Simulation summary

Compound	Symmetry	System	Method	Remark	Result	observed
orthorhombic TiSiO₄	Cmmm	-	HSE06	-	calculated VBM–CBM gap 2.69 eV	-
trigonal MgAl₂SiO₆	P3̄m1	-3% biaxial strain in the (0001) plane	PBE+D3(BJ)	-	electron effective mass 0.49 m₀	-
VSiC2	P63mc	-2.25% uniaxial strain along [1-100], other dimensions held	MACE-MPA-0 (machine-learned potential)	-	ΔE vs. the undeformed cell 5.392 meV/atom; tension-positive uniaxial stress -6.825 GPa	-
K2Zn6O7	P42/mnm	+1.5% biaxial strain in the (100) plane	HSE06	-	calculated smallest valence-to-conduction band gap at the same k-point 2.490 eV	-
Si5C3	P-43m	-1.5% biaxial strain in the (001) plane	PET-OMat-S (machine-learned potential)	-	cell volume per atom 12.4 A^3/atom	-
trigonal Cd₂STe	P3m1	-	PBEsol	without LO-TO splitting	highest optical phonon frequency at Γ 260 cm⁻¹	-
cubic Sr₂SnPbO₆	Fm3̄m	-	r²SCAN	-	E_f -2.15 eV/atom	-
orthorhombic Pb₂ZrTiO₆	Pmm2	+1% biaxial strain in the (100) plane	GW (G0W0@PBE)	-	calculated VBM–CBM gap 3.77 eV	-
PbSnTe2	P4/mmm	-0.75% uniaxial strain along [100]	PET-MAD-S 1.6 (machine-learned potential)	without LO-TO splitting	highest optical phonon frequency at Γ 68 cm⁻¹	unstrained Pb0.5Sn0.5Te (alloy, cubic rocksalt, Fm-3m): highest zone-centre phonon = 41.13 cm⁻¹ (300 K, inelastic neutron scattering)
wurtzite InAs	P63mc	-	PBEsol	-	bulk modulus B 56 GPa	InAs (4-coordinated, F-43m): bulk modulus = 59.2 GPa
MgZnPI	-	2D slab, +3% uniaxial strain in its plane, at right angles to a shortest lattice vector, other dimensions held	MACE-MPA-0+D3(BJ) (machine-learned potential)	-	ΔE vs. the undeformed cell 4.754 meV/atom; uniaxial stress (tension positive) 1.425 N/m	-
wurtzite GaN	-	+2% biaxial strain in the (0001) plane	LDA	-	ΔE vs. the undeformed cell 11.88 meV/atom; avg. in-plane stress (+ = tension) 8.455 GPa	-
cubic VSe	Fm3̄m	started as rocksalt	PW91	not the ground state; doubtful: it includes the strain energy of another functional's geometry	E_f -0.29 eV/atom	-
rhombohedral Li₂MgMnPd₄	R3̄m	-1.2% biaxial strain in the (0001) plane	PET-OMat-S (machine-learned potential)	-	cell volume per atom 14.3 A^3/atom	-
CsCl-type FeSi	-	-	PBEsol	-	ρ 6.824 g/cm³; avg. NN distance r_NN 2.367 Å; lattice constant a 2.733 Å; shortest interatomic distance involving Fe 2.367 Å	FeSi (P213): density = 6.1 g/cm³; FeSi (Pm-3m): a = 2.77 Å (film, X-ray diffraction)
YLuSi2O7	C2/c	-	r²SCAN	-	harmonic mean of the directional hole effective masses 2.562 m₀; configurational energy (C2 ordering taken as zero) 1.894 meV/atom	-
Ag9InGaBi	P3m1	-	PBE	-	cell volume per atom 19.3 A^3/atom	-
LuAlN2	P4/mmm	on the lattice of ScAlN2	PBE	-	bulk modulus B 297 GPa	-
hexagonal MoSn₂	P6₂22	-1.6% biaxial strain in the (0001) plane	PBEsol	-	cell volume per atom 18.7 A^3/atom	-
Cd2SSe	Pm	-1% uniaxial strain along [100]	HSE06@PBE	-	calculated smallest valence-to-conduction band gap at the same k-point 1.617 eV	-
zinc-blende BeO	-	-	PBEsol	-	static ε_r 7.0	BeO (P63mc): static permittivity = 6.5 (ceramic, at 1 MHz)
rhombohedral RuCo₃Si₄	R3	-	TPSS	-	calculated VBM–CBM gap 0.00 eV	-
4H-SiC	P63mc	+0.8% biaxial strain in the (0001) plane	PBE	-	static ε_r 10.6	unstrained SiC (4H, P63mc): static permittivity = 9.7 (300 K)
cubic Ta	Im3̄m	-	r2SCAN+D3(BJ)	-	cell volume per atom 17.8 A^3/atom	volume = 18.01 Å³/atom (diffraction)
GeSi9	R3m	-	PBEsol	doubtful: the k-points may have missed a band edge, or a crossing of bands	electron effective mass 0.27 m₀	-
TiGeSi	Fdd2	-1.6% biaxial strain in the (001) plane	PBE	-	cell volume per atom 14.8 A^3/atom	-
trigonal VTe₂	P3̄m1	-	PBE	-	ρ 6.162 g/cm³; avg. NN distance r_NN 2.707 Å; lattice constant a 3.605 Å; unit-cell edge length c 7.329 Å; average distance from the V site to its 6 nearest neighbors 2.707 Å	a = 3.689, c = 6.405 Å (CdI2 type)
orthorhombic Ba₂AuSbTe₄	Pmmm	-	r²SCAN	-	lattice constant a 4.725 Å; cell length b 6.512 Å; unit-cell edge length c 9.790 Å; ρ 6.084 g/cm³; avg. NN distance r_NN 3.228 Å	-
monoclinic InGaO₃	C2/m	-	LDA	-	E_f -1.88 eV/atom	-
monoclinic Pd₂Ni₂GeSi₃	Pm	-	MACE-MPA-0 (machine-learned potential)	without LO-TO splitting	highest optical phonon frequency at Γ 361 cm⁻¹	-
orthorhombic CsKFe₄As₄	Cmmm	-2.25% uniaxial strain along [100], other dimensions held	PBEsol	-	magnetization M 0.31 Bohr magnetons per atom	-
orthorhombic Cs₂TeSe₂	Cmc2₁	+0.8% uniaxial strain along [010]	PW91	-	harmonic mean of the directional hole effective masses 1.561 m₀	-